DFT (r2SCAN) gives the (100) face of barium lanthanum oxide (Ba$_{2}$La$_{2}$O$_{5}$) (P2$_{1}$/c, no. 14) an E$_{surf}$ of 0.9 J m-2.
DFT (r2SCAN) gives the La-Mg-Zn compound LaMg$_{4}$Zn$_{2}$ (Pnnm, no. 58) a width of the photon-energy range with indefinite permittivity of 0.00 eV, a CIELAB chroma C*$_{ab}$ of 7, a L* value of 88, a red–green coordinate a* of -2, a b* of 7 and a minimum plasma energy over polarizations of 2.93 eV.
r2SCAN+rVV10 predicts that MgSeO$_{4}$ (P2/c, no. 13) (spin polarization neglected) has a crystallographic density D$_{x}$ of 4.73 g/cm^3 and an energy of cohesion of 4.10 eV per atom.
hybrid DFT (HSE06) predicts that lithium silver sulfide (Li$_{3}$AgS$_{2}$) (Ibam, no. 72) has a magnetic moment of 0.0 μ_B/atom.
r2SCAN+rVV10 gives tin sulfide (SnS) (Cmc2$_{1}$, no. 36) an average volume per atom of 25 Å3/atom. When SnS (Pnma) is measured, the volume is 24.31 Å³/atom (diffraction).
G0W0 from r2SCAN predicts that magnesium palladium phosphide (MgPd$_{5}$P) (P4/mmm, no. 123) has a hot-electron lifetime at 2 eV (G0W0) of 11.9 fs, a G0W0 electron inelastic mean free path at 2 eV of 7.9 nm, a G0W0 electron inelastic mean free path at 5 eV of 2.1 nm, a quasihole lifetime at 2 eV from one-shot GW of 6.2 fs and a hot-hole inelastic mean free path λ$_{h}$ at 2 eV from one-shot GW of 1.35 nm.
DFT (r2SCAN) predicts that TaMn2Pd9 (P4/mmm) (remark: the magnetic order is undecided) has a magnetic moment of 0.0 μ_B/atom.
AMSET without the carriers' screening of phonons (r2SCAN's bands fitted to HSE06's, with spin-orbit coupling) gives dolomite-type MgSn(BO$_{3}$)$_{2}$ an AMSET-calculated electron mobility μ$_{e}$ at 900 K of 4 cm2/V·s, an AMSET power factor at 900 K and optimal electron doping of 2.0 μW/(cm K²), a Seebeck coefficient calculated with AMSET at 900 K and an electron concentration of 10¹⁹ cm⁻³ of -379 μV/K, a peak dimensionless figure of merit for electron carriers at 900 K with an assumed phonon thermal conductivity κ$_{ph}$ of 0.16, a μ$_{e}$ (AMSET, 900 K, second-best axis) of 5 cm2/V·s and a polar optical phonon scattering rate of electrons in the pure crystal at 900 K of 587.5 per ps.